Calculated properties

With PET-MAD-S 1.6 (machine-learned potential), we obtain for vacancy-ordered double perovskite Rb2TiCl6 (space group Fm-3m) a volume of 27.9 Å3/atom. Experimentally, it has a volume of 27.13 Å³/atom (diffraction). Calculations on Sn2SiGe7C10 (space group No. 5) with MACE-MPA-0 (machine-learned potential) yield a volume of 12.9 Å3/atom. Calculations on ScNbN2O (space group No. 65) with r²SCAN yield a volume of 16.3 Å3/atom. Calculations on SnPbSi4C5Ge (space group No. 8) with GGA-PBEsol yield a volume of 13.7 Å3/atom.